Calculated properties

formula, symmetry, case, theory, remark, mean atomic volume [Å³ per atom], observed
trigonal CdHgMn2S4, "P3m1, no. 156", -, r2SCAN, not the ground state, 24.0, -
orthorhombic CaFeZn, "Pmc2_1, no. 26", -, PBE, -, 20.8, -
hexagonal niobium(III) nitride, "P6_3mc, no. 186", -, PET-OMAD-S (machine-learned potential), -, 12.8, NbN (Fm-3m): volume 10.57 Å³/atom (diffraction)
cubic AlMn, "Pm-3m, no. 221", -, LDA, -, 11.9, -
cubic Rb2WTlF6, "Fm-3m, no. 225", -, MACE-MPA-0 (machine-learned potential), -, 22.1, -
zircon (ZrSiO4), -, -0.75% biaxial strain parallel to (001), rigid-ion Morse (force field), -, 10.8, unstrained ZrSiO4 (I41/amd): volume 10.99 Å³/atom (diffraction)
Ta2NbMoCo8, P3m1, -, PBE, -, 12.5, -
hexagonal LaY, "P-6m2, no. 187", +2.4% biaxial strain parallel to (0001), PBE, -, 36.4, -
cubic ZrTa2, "Fd-3m, no. 227", -, PET-OMat-S (machine-learned potential), -, 20.3, -
cubic BaF2, Fm-3m, -3% biaxial strain in the (110) plane, PW91, -, 19.7, unstrained BaF2 (Fm-3m): volume 19.86 Å³/atom (diffraction)
orthorhombic CoAuSi2, "Pmn2_1, no. 31", -, PBE, -, 14.3, -
In4GaAs5, R3m, at 2 GPa, revPBE, -, 28.6, -
rhombohedral HfSi4CGe4, "R3m, no. 160", at 2.5 GPa, PBEsol, -, 18.0, -
hexagonal PdZn3, "P-6m2, no. 187", -, WC, -, 14.2, -
monoclinic InGaO3, "Cm, no. 8", "ε_[010] = +0.75%, uniaxial", PBEsol, -, 12.1, unstrained InGaO3 (P63/mmc): volume 11.42 Å³/atom (diffraction)
rhombohedral ZnSiSb2, "R3m, no. 160", -, PBE, -, 28.4, -
trigonal ZrPtS2Se2, "P3m1, no. 156", -, PBE+D3(BJ), -, 21.9, -
InGaPAs, Cm, -0.75% biaxial strain in the (001) plane, PBE, -, 24.8, -
cubic Na6CdI8, "Fm-3m, no. 225", -, PET-OMAD-S (machine-learned potential), -, 34.8, -
Li4NiPdAs4, C2/m, +0.5% biaxial strain in the (001) plane, LDA, -, 16.7, -
hexagonal Ca2Sc2CAs2, "P-6m2, no. 187", "ε_[0001] = +1.2%, uniaxial", PBEsol, -, 22.8, -
Ga2Al3As5, I-4m2, -1.6% biaxial strain in the (001) plane, revPBE+D3(BJ), -, 22.0, -
monoclinic HfZrAs2P2, "Pm, no. 6", "ε_[100] = +2.4%, uniaxial", PBE, -, 18.1, -
V4Co3Ni5Sn4, P-43m, -, PBE, -, 13.7, -
tetragonal PtGeSeTe, "P4/mmm, no. 123", -, PET-OMAD-S (machine-learned potential), -, 20.7, -
fluorite-type magnesium difluoride, "Fm-3m, no. 225", -, PBEsol, -, 10.0, MgF2 (P42/mnm): volume 10.87 Å³/atom (diffraction)
orthorhombic NbWTi2O8, "Immm, no. 71", "ε_[100] = +4.5%, uniaxial", PBEsol, -, 11.0, -
Cs2KAgF6, Fm-3m, -, PET-MAD-S 1.6 (machine-learned potential), -, 19.7, volume 19.31 Å³/atom (diffraction)
Al2SeS, P-6m2, -, PET-OMAD-S+D3(BJ) (machine-learned potential), -, 21.9, -
MgZnSSe, P3m1, +2.4% biaxial strain in the (0001) plane, PBE, -, 24.7, -
Mn2CoNiGe2, P-6m2, -1.5% biaxial strain in the (0001) plane, rev-vdW-DF2, -, 12.0, -
Na6CO, P-6m2, -, PBE, -, 18.5, -